How well do first-principles methods describe Cs2Re2S5 (R-3c)?

Volume
- calculated, rev-vdW-DF2: 28.85 Å³/atom
- calculated, r²SCAN+rVV10: 28.68 Å³/atom
- measured: 29.16 Å³/atom (diffraction)